[rVV10] carbon bisulfide [Cmce] (remark: without LO-TO splitting): top optical phonon = 1508 cm-1; vs experiment: highest zone-centre phonon = 1530 cm⁻¹ (ATR infrared)